crystal & space group & case & experiment & theory & volume [Å³ per atom] \\
\hline
In$_{2}$GaP$_{3}$ & P3m1, #156 & -2.25% biaxial strain in the (0001) plane & - & PBEsol & 22.9 \\
HfNbSiN & R3m, #160 & - & - & HSE12 & 14.3 \\
In$_{4}$AlAs$_{4}$Sb & R3m, #160 & - & - & r2SCAN & 28.6 \\
SrMnCoP$_{2}$ & I$\bar{4}$m2, #119 & - & - & PBEsol & 16.0 \\
zinc-blende ScN & F-43m & - & ScN (Fm-3m): volume 10.94 Å³/atom (diffraction) & TM & 14.6 \\
In4TeSe2S & Cm & -4.5% biaxial strain in the (100) plane & - & LDA & 27.0 \\
TaMo$_{5}$ & Cmmm, #65 & - & - & optPBE-vdW & 16.3 \\
Cd$_{5}$HgSe$_{4}$Te$_{2}$ & P3m1, #156 & - & - & r2SCAN+rVV10 & 30.6 \\
BaInAu$_{2}$Zn & I$\bar{4}$m2, #119 & - & - & HSE06 & 25.1 \\
YZrSb & P4/nmm, #129 & - & - & PBEsol & 24.6 \\
Mg$_{6}$Al$_{2}$N & Fm$\bar{3}$m, #225 & - & - & r2SCAN+SOC & 18.1 \\
Ga4NP2Sb & Pmm2 & - & - & LDA & 19.0 \\
Ti$_{2}$Au$_{4}$Ni$_{2}$B & I4/mmm, #139 & - & - & HISS & 15.1 \\
Ca$_{2}$ZrO$_{4}$ & Pbam, #55 & - & - & SevenNet-l3i5 (machine-learned potential) & 13.7 \\
Rb$_{3}$K$_{3}$OTe$_{2}$ & Fmm2, #42 & - & - & PBEsol & 34.7 \\
NbIrCo$_{2}$ & P4/mmm, #123 & -1.6% biaxial strain in the (110) plane & - & HSE06 & 12.4 \\
Sr$_{2}$CuO$_{3}$ & Immm, #71 & - & volume 14.54 Å³/atom (diffraction) & optPBE-vdW & 15.0 \\
Y$_{3}$PdAg$_{2}$ & P4/mmm, #123 & at 1.5 GPa & - & PBEsol & 21.8 \\
AgAuCl4 & C2/c & - & volume 24.88 Å³/atom (diffraction) & rVV10 & 24.5 \\
chalcostibite CuSbS2 & Pnma & +1.2% uniaxial strain along [100] & unstrained CuSbS2 (Pnma): volume 20.70 Å³/atom (diffraction) & PBEsol & 20.1 \\
CdZn$_{2}$Se$_{2}$S & Cc, #9 & - & - & PET-MAD-S 1.6 (machine-learned potential) & 23.5 \\
Na$_{2}$CaGeCl$_{6}$ & R3, #146 & -1.5% biaxial strain in the (0001) plane & - & PBEsol & 25.0 \\
IrPtSn$_{4}$ & P4/mmm, #123 & - & - & r2SCAN+SOC & 21.9 \\
Ir3In2Al & P4/mmm & +1.2% biaxial strain in the (001) plane & - & PBEsol & 15.6 \\
LaSeCl & F$\bar{4}$3m, #216 & - & - & r2SCAN & 28.9 \\
HfTiB4 & P6/mmm & 2 + 2 superlattice & - & PET-OMAD-S (machine-learned potential) & 9.1 \\
Ba$_{2}$SSe & R$\bar{3}$m, #166 & - & - & PBEsol & 33.5 \\
RuCu & I4$_{1}$/amd, #141 & - & - & PET-OMat-S (machine-learned potential) & 12.9 \\
Al3PO7 & R3m & - & - & BEEF-vdW & 10.4 \\
CdZnO2 & I41/amd & - & - & r2SCAN & 11.6 \\
Ag$_{2}$CdSiSSe$_{3}$ & Cm, #8 & -1% biaxial strain in the (001) plane & - & HSE06 & 24.8 \\
AgAlS$_{2}$ & P$\bar{4}$m2, #115 & - & AgAlS2 (P3m1): volume 18.14 Å³/atom (diffraction) & PBEsol & 20.7 \\